Ti3P2S3 in P-62m, No. 189 by PBEsol -> density of states within about 0.2 eV of the Fermi level 0.323 states/eV per atom
TiSiC2 in P3m1, +1.6% biaxial strain in the (11-20) plane, other dimensions held by r²SCAN (remark: doubtful: the k-points may have missed a band edge, or a crossing of bands) -> calculated smallest direct gap 1.372 eV
K2SnTe3 in Cmce, No. 64, -1.5% biaxial strain parallel to (010) by PBE -> lattice constant a 23.04 Å, lattice constant b 8.863 Å, lattice constant c 8.696 Å, density 4.338 g/cm³, mean distance to the nearest neighbour 3.046 Å, shortest distance from Sn to its first shell of neighbours 2.770 Å [observed: K2SnTe3 (Cmce): a = 23.151, b = 8.628, c = 8.654 Å (170 K, diffraction, on the paper's own axes)]
CdHgV2O7 in C2, No. 5 by AM05 -> mean electron effective mass 1.30 electron masses
MoCoAl2 in P4/mmm, No. 123 by LDA -> lowest optical phonon at the zone centre (negative if imaginary) 135.2 cm⁻¹
Co2NiSn2S2 in C2/m, No. 12, -1.5% biaxial strain parallel to (001) by PBE -> longest distance from Co to its first shell of neighbours 2.172 Å, strain normal to the (001) plane 1.354 %
ordered Ga0.75Al0.25P in Amm2, No. 38, +0.75% biaxial strain parallel to (001) by PBEsol -> longest distance from Al to its first shell of neighbours 2.367 Å, strain normal to the (001) plane -0.698 %
CuZn2O3 in P3m1, No. 156 by MACE-MPA-0 (machine-learned potential) -> elastic constant C44 22.39 GPa
zinc(II) chloride in R-3m, No. 166 by r2SCAN+rVV10 -> shear modulus (Hill average) 14.22 GPa, Young's modulus (Hill average) 36.57 GPa, elastic constant C11 85.66 GPa, elastic constant C12 33.36 GPa, elastic constant C13 9.43 GPa
NbSeTe in P3m1, No. 156, +1.5% biaxial strain parallel to (0001) by LDA (remark: doubtful) -> density of states within about 0.4 eV of the Fermi level 0.758 states/eV per atom
RbCa2AsSe in I-4m2 by PBE -> elastic constant C44 -0.93 GPa
scandium(III) nitride in P63mc, No. 186, lattice parameters set to InN values by B3PW91 -> calculated band gap 4.4 eV [observed: unstrained ScN (rock salt, Fm-3m): band gap 1.2 eV (ARPES)]
TiTaO4 in Cmmm, No. 65 by SCAN -> net magnetic moment 0.1 μB per atom
HfTiCSi in R3m, No. 160, +3% biaxial strain parallel to (0001) by PBEsol -> density of states within about 0.2 eV of the Fermi level 0.454 states/eV per atom, mean Fermi velocity 4.449 10⁵ m/s
Sn2GeSi in P3m1 by PBEsol -> formation energy 0.1 eV per atom
NbTiSi2 in Cmmm, No. 65 by PET-OMAD-S (machine-learned potential) -> shear modulus (Hill average) 57.58 GPa, Young's modulus (Hill average) 152.8 GPa, Poisson's ratio (Hill average) 0.327, longitudinal speed of sound in a polycrystal 6.399 km/s, transverse speed of sound in a polycrystal 3.247 km/s, elastic Debye temperature 439.6 K